Computed values

According to PBEsol, Ge2Sb2Te5 (Cm) (+2.4% uniaxial strain along [010], other dimensions held) has an elastic strain energy of 6.632 meV/atom and a uniaxial stress (tension positive) of 2.832 GPa. According to PET-MAD-S 1.6 (machine-learned potential), Y2Sc3N5 (I4/mmm) has a lowest ω_opt(Γ) (< 0 if imaginary) of 119.8 cm⁻¹. According to PBE, Fe17Tm2C3 (R-3m) has a lattice parameter along the a axis of 8.567 Å and a cell parameter along the c axis of 12.49 Å. At the PET-OMAD-S (machine-learned potential) level, AuPt (P-6m2) shows a lowest ω_opt(Γ) (< 0 if imaginary) of 40.33 cm⁻¹. According to WC, LaLi3 (Pm-3m) has a near-Fermi-level density of states (DOS, window half-width ≈ 0.2 eV) of 1.634 states/eV per atom and a mean Fermi velocity ⟨v_F⟩ of 1.278 10⁵ m/s. Experimentally, Nb (Im-3m) has a volume of 18.07 Å³/atom (diffraction). At the PBE level, hcp Nb shows a V/N of 18.9 A^3/atom. According to LDA, YGaIn2N4 (Pm) (+2% uniaxial strain along [001], other dimensions held) has an effective mass of electrons of 0.11 m_0. According to PBEsol, Co3Ag2 (R-3m) (on the lattice of Ag2Cu3) has a near-Fermi-level density of states (DOS, window half-width ≈ 0.2 eV) of 0.947 states/eV per atom, a degree of spin polarisation around E_F of -69.22 % and a largest local magnetic moment (spin contribution) of 1.783 μ_B.